SiGe (R-3m), +1% (0001) biaxial strain
functional: DFT-PBE
remark: without LO-TO splitting
top zone-centre optical mode: 455 cm^-1
measured: Si0.5Ge0.5 (diamond-type random alloy, Fd-3m): highest zone-centre phonon = 490 cm⁻¹ (film, 300 K, Raman scattering)

CdZn3O4 (P3m1), ε_[0001] = +4.5%, uniaxial
functional: DFT (LDA)
remark: without LO-TO splitting
top zone-centre optical mode: 591 cm^-1

TaCu (C2/m)
functional: PET-OMat-S (machine-learned potential)
remark: without LO-TO splitting
top zone-centre optical mode: 266 cm^-1

WMoSe4, 2D sheet, uniaxial strain ε_xx = +2.4%, x ∥ shortest lattice vector
functional: Stillinger-Weber (force field)
remark: without LO-TO splitting
top zone-centre optical mode: 392 cm^-1

Sn2GeSi (P3m1), +0.75% (0001) biaxial strain
functional: DFT-PBE
remark: without LO-TO splitting
top zone-centre optical mode: 314 cm^-1

InAlPAs (P3m1), -0.5% (0001) biaxial strain
functional: GFN1-xTB (tight binding)
remark: without LO-TO splitting
top zone-centre optical mode: 412 cm^-1

PbZnSe2 (P3m1)
functional: PET-MAD-S 1.6 (machine-learned potential)
remark: doubtful: it relaxed to a cell whose proportions differ from the given one's by over 8%; without LO-TO splitting
top zone-centre optical mode: 217 cm^-1

ZnGeN2 (P3m1)
functional: PET-OMat-S (machine-learned potential)
remark: without LO-TO splitting
top zone-centre optical mode: 736 cm^-1
measured: ZnGeN2 (Pna21): highest zone-centre phonon = 785.9 cm⁻¹ (single crystal, polarized micro-Raman)

Sn2Si4C5Ge (Pm)
functional: PET-OMAD-S (machine-learned potential)
remark: without LO-TO splitting
top zone-centre optical mode: 816 cm^-1

YScSi2O7 (C2), +2.4% (001) biaxial strain
functional: DFT (r2SCAN)
remark: without LO-TO splitting
top zone-centre optical mode: 1035 cm^-1

V6PtSi (Pm-3), biaxially strained by -2.25% in the (001) plane, cell otherwise fixed
functional: DFT-PBE
remark: without LO-TO splitting
top zone-centre optical mode: 357 cm^-1

ReLi2Cl6 (R-3)
functional: r²SCAN+rVV10
remark: not the ground state; without LO-TO splitting
top zone-centre optical mode: 353 cm^-1

KNaGa2Te4 (I422)
functional: MACE-MPA-0 (machine-learned potential)
remark: without LO-TO splitting
top zone-centre optical mode: 207 cm^-1

V2Cl3Br3, 2D sheet, lattice fixed to that of Ti2Cl3Br3
functional: DFT-PBE
remark: without LO-TO splitting
top zone-centre optical mode: 330 cm^-1

Ge2SSe (P4/nmm)
functional: SevenNet-l3i5 (machine-learned potential)
remark: without LO-TO splitting
top zone-centre optical mode: 268 cm^-1

Y2PdZnSn4 (P4/mmm)
functional: PET-OMat-S (machine-learned potential)
remark: without LO-TO splitting
top zone-centre optical mode: 192 cm^-1

V3GeS4O (P-6m2)
functional: CHGNet 0.3.0 (machine-learned potential)
remark: without LO-TO splitting
top zone-centre optical mode: 930 cm^-1

SnPtTe4 (C2/m)
functional: PBE+D3(BJ)
remark: without LO-TO splitting
top zone-centre optical mode: 162 cm^-1

Pb2SnTiO6 (P4/mmm)
functional: MACE-MPA-0 (machine-learned potential)
remark: without LO-TO splitting
top zone-centre optical mode: 704 cm^-1

TaWNbP3 (P3m1)
functional: MACE-MPA-0 (machine-learned potential)
remark: without LO-TO splitting
top zone-centre optical mode: 288 cm^-1

In2GaAlS6 (P-6m2)
functional: DFT (r2SCAN)
remark: without LO-TO splitting
top zone-centre optical mode: 445 cm^-1

GeSi7 (Pmm2), +4.5% [100]/[010] shear strain
functional: DFT (r2SCAN)
remark: without LO-TO splitting
top zone-centre optical mode: 511 cm^-1

Hf2AgCd (P4mm), biaxially strained by +3% in the (001) plane, cell otherwise fixed
functional: DFT-PBE
remark: doubtful: differences from other cells or methods may come from unequal k-meshes, smearings or other settings; without LO-TO splitting
top zone-centre optical mode: 144 cm^-1

cubic RbCdF3
functional: PBE+D3(BJ)
remark: without LO-TO splitting
top zone-centre optical mode: 404 cm^-1

GaAl2AsSb2 (Imm2)
functional: MACE-MPA-0 (machine-learned potential)
remark: without LO-TO splitting
top zone-centre optical mode: 316 cm^-1

Ca3PBi (Pm-3m)
functional: PET-OMat-S (machine-learned potential)
remark: without LO-TO splitting
top zone-centre optical mode: 344 cm^-1

GaAl2N3 (P3m1), +1.5% [11-20]/[1-100] shear strain
functional: DFT-PBEsol
remark: without LO-TO splitting
top zone-centre optical mode: 773 cm^-1

ScGaO3 (Cm), lattice fixed to that of InGaO3
functional: DFT-PBE
remark: without LO-TO splitting
top zone-centre optical mode: 666 cm^-1

HfSSe (P3m1), +4.5% [0001]/[1-100] shear strain
functional: r²SCAN+rVV10
remark: without LO-TO splitting
top zone-centre optical mode: 308 cm^-1

ScGa2AlO6 (P-6m2)
functional: MACE-MPA-0 (machine-learned potential)
remark: without LO-TO splitting
top zone-centre optical mode: 778 cm^-1

trigonal LiNbO3, -1.5% (10-10) biaxial strain
functional: DFT-PBEsol
remark: without LO-TO splitting
top zone-centre optical mode: 886 cm^-1
measured: unstrained LiNbO3 (R-3): highest zone-centre phonon = 738 cm⁻¹ (powder, Raman scattering)

Hg2SSe (P3m1)
functional: DFT (LDA)
remark: without LO-TO splitting
top zone-centre optical mode: 254 cm^-1